DFT results

DFT-PBEsol gives Ti$_{2}$S [P6$_{3}$/mmc, hexagonal] a density of states within about 0.2 eV of the Fermi level of 0.702 states/eV per atom.
DFT-r2SCAN gives YPt$_{2}$Cu$_{3}$ [Imm2, orthorhombic] a density of states within about 0.2 eV of the Fermi level of 0.228 states/eV per atom, a Drude plasma energy (mean over directions) of 3.678 eV and a resistivity times mean free path, ρλ (mean over directions) of 23.09 10⁻¹⁶ Ω m².
PBEsol+SOC gives BaAg$_{2}$Sn$_{2}$ [I4/mmm, tetragonal] a density of states within about 0.2 eV of the Fermi level of 0.362 states/eV per atom.
DFT-r2SCAN predicts that PtAuAl$_{2}$ [Fm-3m, cubic] has a density of states within about 0.2 eV of the Fermi level of 0.236 states/eV per atom and a mean Fermi velocity of 12.02 10⁵ m/s.
DFT-PBEsol predicts that VW2N3 [Cm] (on the lattice of TaW2N3) has a density of states within about 0.2 eV of the Fermi level of 0.562 states/eV per atom, a Drude plasma energy (mean over directions) of 5.916 eV and a resistivity times mean free path, ρλ (mean over directions) of 7.094 10⁻¹⁶ Ω m².
DFT-r2SCAN gives HfNiP [P-6m2] (+2.4% biaxial strain in the (0001) plane) a density of states within about 0.2 eV of the Fermi level of 0.535 states/eV per atom, a mean Fermi velocity of 4.267 10⁵ m/s, an energy relative to the unstrained cell of 19.89 meV/atom and a mean in-plane stress, positive in tension of 8.962 GPa.
DFT (LDA) gives Cu3In [Pm-3m] a density of states within about 0.2 eV of the Fermi level of 0.280 states/eV per atom and a mean Fermi velocity of 11.58 10⁵ m/s.
DFT (LDA) gives TaBS [R-3m, rhombohedral] a density of states within about 0.2 eV of the Fermi level of 0.176 states/eV per atom.
DFT-r2SCAN gives LaAgAs [P6$_{3}$/mmc, hexagonal] a density of states within about 0.2 eV of the Fermi level of 0.880 states/eV per atom.
DFT-HSE06 predicts that YbHgSn [P6$_{3}$mc, hexagonal] (+2% biaxial strain in the (0001) plane) (remark: doubtful) has a density of states within about 0.2 eV of the Fermi level of 0.129 states/eV per atom.
DFT-PBEsol gives CaAu$_{2}$Sn$_{2}$ [P2$_{1}$/m, monoclinic] (on the lattice of BaAu2Sn2) a density of states within about 0.2 eV of the Fermi level of 0.466 states/eV per atom.
optB88-vdW predicts that AlLa$_{2}$ [C2/c, monoclinic] has a density of states within about 0.2 eV of the Fermi level of 1.123 states/eV per atom.
DFT-PBEsol predicts that Na2Cu2ZrTe4 [C2/m] has a density of states within about 0.2 eV of the Fermi level of 0.156 states/eV per atom.
PBEsol+SOC gives VNi6Cd [P4/mmm] a density of states within about 0.2 eV of the Fermi level of 0.916 states/eV per atom.
optB86b-vdW predicts that silicon ditelluride [Ibam, orthorhombic] (at 6 GPa) has a density of states within about 0.2 eV of the Fermi level of 0.231 states/eV per atom.
DFT-r2SCAN gives Ba2AuCu [R3m] (+2.4% uniaxial strain along [1-100]) a density of states within about 0.2 eV of the Fermi level of 0.643 states/eV per atom, a mean Fermi velocity of 3.591 10⁵ m/s, an energy relative to the unstrained cell of 2.388 meV/atom and a uniaxial stress, positive in tension of 0.833 GPa.
DFT-PBEsol predicts that Ni$_{3}$In$_{2}$Bi [P-6m2, hexagonal] (remark: doubtful) has a density of states within about 0.2 eV of the Fermi level of 0.435 states/eV per atom.
DFT-HSE06 gives SnGe$_{3}$ [R3m, rhombohedral] (+0.5% biaxial strain in the (0001) plane) a density of states within about 0.2 eV of the Fermi level of 0.019 states/eV per atom.
DFT-r2SCAN predicts that Ga$_{5}$N$_{2}$PAs$_{2}$ [R3m, rhombohedral] (on the lattice of Al5N2PAs2) has a density of states within about 0.2 eV of the Fermi level of 0.069 states/eV per atom.
PBEsol+SOC gives lonsdaleite-type tin a density of states within about 0.2 eV of the Fermi level of 0.072 states/eV per atom.
r2SCAN+SOC predicts that Lu2Rh3Ge [R-3m] has a density of states within about 0.2 eV of the Fermi level of 0.544 states/eV per atom.
DFT-PBEsol gives MoAlB$_{4}$ [P6/mmm, hexagonal] (-2.4% uniaxial strain along [1-100]) a density of states within about 0.2 eV of the Fermi level of 0.365 states/eV per atom, an energy relative to the unstrained cell of 8.647 meV/atom and a uniaxial stress, positive in tension of -13.66 GPa.
OFR2 predicts that hcp iridium [P6$_{3}$/mmc, hexagonal] has a density of states within about 0.2 eV of the Fermi level of 1.179 states/eV per atom and a mean Fermi velocity of 5.282 10⁵ m/s.
r2SCAN+SOC predicts that BaMg [Fd-3m, cubic] has a density of states within about 0.2 eV of the Fermi level of 0.220 states/eV per atom.
optB86b-vdW predicts that RhZnCu$_{4}$ [F-43m, cubic] has a density of states within about 0.2 eV of the Fermi level of 0.476 states/eV per atom.
WC predicts that Sc$_{3}$GaO [Pm-3m, cubic] has a density of states within about 0.2 eV of the Fermi level of 0.592 states/eV per atom.
AM05 predicts that Fe2P-type Pd$_{2}$Ge (+3% biaxial strain in the (0001) plane, other dimensions held) has a density of states within about 0.2 eV of the Fermi level of 0.264 states/eV per atom.
GFN1-xTB (tight binding) gives Si$_{3}$C [Pmn2$_{1}$, orthorhombic] (-1.5% biaxial strain in the (100) plane, other dimensions held) a density of states within about 0.2 eV of the Fermi level of 0.042 states/eV per atom, an energy relative to the unstrained cell of 7.351 meV/atom and a mean in-plane stress, positive in tension of -5.086 GPa.
v2-sregTM gives LaNi2P2 [I4/mmm] (+1% biaxial strain in the (001) plane) a density of states within about 0.2 eV of the Fermi level of 0.393 states/eV per atom.
DFT-PBEsol predicts that NbAu$_{4}$ [I4/m, tetragonal] (-1.6% uniaxial strain along [001]) has a density of states within about 0.2 eV of the Fermi level of 0.969 states/eV per atom, an energy relative to the unstrained cell of 0.859 meV/atom and a uniaxial stress, positive in tension of -0.875 GPa.
As measured, unstrained Ni3Al (cubic Cu3Au type (L1_2), Pm-3m) has an ordered moment of 0.075 μB (for Ni, magnetisation). DFT-PBEsol gives γ′-Ni3Al [Pm-3m] (+1.2% biaxial strain in the (110) plane) a density of states within about 0.2 eV of the Fermi level of 0.903 states/eV per atom, a mean Fermi velocity of 2.362 10⁵ m/s, a spin polarisation near the Fermi level of -40.04 %, a largest spin moment on one atom of 0.260 μB, an energy relative to the unstrained cell of 3.915 meV/atom and a mean in-plane stress, positive in tension of 4.710 GPa.
DFT (LDA) gives RuRh3 [Cmmm] a density of states within about 0.2 eV of the Fermi level of 1.211 states/eV per atom and a mean Fermi velocity of 4.935 10⁵ m/s.